Calculated properties

Compound & Space group & System & Method & Remark & Result & experimental value \\
\hline
La3Cu2Ga4 & C2/m, monoclinic & - & DFT (r2SCAN) & - & crystallographic density Dx 6.783 g/cm^3; nearest-neighbor distance averaged over all atoms 2.748 Å; lattice parameter a 11.05 Å; lattice constant b 4.481 Å; c 8.608 Å; angle between the a and c axes of the conventional cell 109.1 ° & - \\
MnPt3 & P4/mmm, tetragonal & +1.6% (001) biaxial strain & v2-sregTM & - & density of states N(E) averaged over approximately EF ± 0.4 eV 0.868 states/eV per atom; max. atomic spin moment ms 3.474 Bohr magnetons & unstrained MnPt3 (Cu3Au type, Pm-3m): ordered moment = 3.64 μB (for Mn) \\
SrAuGe2 & Cmcm, orthorhombic & +2% (001) biaxial strain & DFT (r2SCAN) & - & lattice parameter a 4.680 Å; lattice constant b 18.87 Å; c 4.213 Å; crystallographic density Dx 7.674 g/cm^3; nearest-neighbor distance averaged over all atoms 2.771 Å; minimum first-shell distance around Ge 2.520 Å & - \\
CdCN2 & R-3m, rhombohedral & - & DFT (LDA) & doubtful: it includes the strain energy of another functional's geometry & E_f 0.0 eV/atom & - \\
MgGa2Te4 & I422, tetragonal & P = 4 GPa & r²SCAN+D3(BJ) & - & density of states N(E) averaged over approximately EF ± 0.2 eV 0.050 states/eV per atom & - \\
NiSe2 & Pbca, orthorhombic & - & PET-OMat-S (machine-learned potential) & doubtful: it includes the strain energy of another functional's geometry & relative energy (pyrite phase = 0) 0.230 meV atom⁻¹ & - \\
Gd2C & R-3m, rhombohedral & uniaxial strain ∥ [0001]: -1% & PBEsol+SOC & - & net magnetic moment μ 5.1 μB per atom & unstrained Gd2C (anti-CdCl2-type layered rhombohedral, R-3m): saturation moment per atom = 5.2 μB (single crystal, 2 K, vibrating sample magnetometry) \\
C5FeS5 & C2/c, monoclinic & - & LDA+U & - & mh* (harmonic average over directions) 1.392 m_0 & - \\
RuSi & Pmmn, orthorhombic & - & DFT (r2SCAN) & - & E_f -0.5 eV/atom & RuSi (phase not stated): formation enthalpy = -84.098 kJ/mol \\
Ce2AgAuSi2 & P3m1, trigonal & uniaxial strain ∥ [1-100]: -3% & mBEEF & doubtful: the cells may be in different spin or electronic states, so their differences needn't come from the stated change & net magnetic moment μ 0.4 μB per atom & - \\
Mn8Co10NiPd & I4/mmm & at 7.5 GPa & DFT-PBEsol & - & lattice parameter a 3.910 Å; c 28.24 Å; crystallographic density Dx 9.186 g/cm^3; nearest-neighbor distance averaged over all atoms 2.387 Å; minimum first-shell distance around Co 2.337 Å; maximum first-shell bond length around cobalt 2.789 Å & - \\
YInPbCl6 & P312 & - & DFT (r2SCAN) & - & cell volume per atom 33 Å³/atom & - \\
gamma-Si3N4 & Fd-3m, cubic & +1.5% (111) biaxial strain & GFN1-xTB (tight binding) & - & cell volume per atom 9 Å³/atom & unstrained Si3N4 (P63/m): volume = 10.39 Å³/atom (200 K, diffraction) \\
TiCo7 & Fm-3m, cubic & - & DFT-PBEsol & - & longitudinal sound speed in the polycrystalline material 6.314 km s⁻¹; transverse acoustic velocity vT in polycrystalline form 3.391 km s⁻¹; elastic Debye temperature θD 511.2 K & - \\
BaPd2Cd & Pmmn & - & TM & doubtful: it includes the strain energy of another functional's geometry & E_f -0.4 eV/atom & - \\
LaFeSnN & P4/nmm, tetragonal & FM ordering & DFT-PBEsol & - & cell volume per atom 18 Å³/atom & - \\
hexagonal close-packed Ni & - & -2% (10-10) biaxial strain & MEAM (force field) & without LO-TO splitting & maximum zone-center phonon frequency (no LO-TO splitting) 336 cm^-1 & - \\
Mn2RuZnC & P4/mmm, tetragonal & - & DFT (LDA) & not the ground state & density of states N(E) averaged over approximately EF ± 0.2 eV 0.839 states/eV per atom; spin polarization around the Fermi energy -13.25 %; max. atomic spin moment ms 1.594 Bohr magnetons; magnetocrystalline anisotropy energy (positive for an easy axis) 0.118 meV atom⁻¹; magnetocrystalline anisotropy energy per unit volume (positive values favor an easy axis) 1.708 MJ/m³; element-resolved orbital moment for the most magnetic element 0.087 Bohr magnetons & - \\
BaV3O8 & C2/m & +2% biaxial strain in the (001) plane & PET-OMat-S (machine-learned potential) & - & cell volume per atom 16 Å³/atom & - \\
MnGeF6 & P-1, triclinic & - & HSEsol & doubtful & mh* (harmonic average over directions) 3.011 m_0 & - \\
Zr3TaC2N2 & R-3m, rhombohedral & - & SCAN & doubtful: it includes the strain energy of another functional's geometry & E_f -1.5 eV/atom & - \\
Li2S & P63/mmc, hexagonal & - & PBEsol+D3(BJ) & - & bulk modulus 45 GPa & Li2S (Fm-3m): bulk modulus = 41 GPa \\
La2Au3Al4Ge & P-4m2 & -1% uniaxial strain along [100] & hybrid DFT (HSE06) & - & density of states N(E) averaged over approximately EF ± 0.2 eV 0.306 states/eV per atom; strain-induced change in total energy 0.620 meV atom⁻¹; σ_uniaxial (tensile > 0) -1.067 GPa & - \\
IrIn4 & Im-3m, cubic & - & DFT (r2SCAN) & - & E_f -0.1 eV/atom & - \\
NiRuCu3 & Imm2 & - & SevenNet-l3i5 (machine-learned potential) & - & lowest zone-centre optic mode frequency (negative when imaginary) 70.47 cm^-1 & - \\
Co3NiGe4 & C2/m & - & DFT (LDA) & doubtful: it includes the strain energy of another functional's geometry & E_f -0.3 eV/atom & - \\
ScHfP2 & P4/mmm, tetragonal & - & TPSS & - & density of states N(E) averaged over approximately EF ± 0.2 eV 0.313 states/eV per atom; mean Fermi velocity ⟨vF⟩ 7.710 10⁵ m/s & - \\
SbGa3Se4Te2 & Cm, monoclinic & uniaxial strain ∥ [100]: +1.6% & DFT (r2SCAN) & - & lattice parameter a 13.69 Å; lattice constant b 3.981 Å; c 12.98 Å; crystallographic density Dx 4.960 g/cm^3; nearest-neighbor distance averaged over all atoms 2.466 Å; minimum first-shell distance around Ga 2.381 Å & - \\
CoAsS3 & C2/m, monoclinic & - & DFT (LDA) & without LO-TO splitting & maximum zone-center phonon frequency (no LO-TO splitting) 385 cm^-1 & - \\
Cu3AsS4 & I-42m, tetragonal & P = 1.5 GPa & DFT (r2SCAN) & - & optical transition energy (median) 1.722 eV & - \\
Ba2UMgS6 & Fm-3m, cubic & - & DFT (r2SCAN) & - & cell volume per atom 25 Å³/atom & - \\
HgF & I4/mmm, tetragonal & P = 1.5 GPa & DFT (LDA) & without LO-TO splitting & maximum zone-center phonon frequency (no LO-TO splitting) 341 cm^-1 & - \\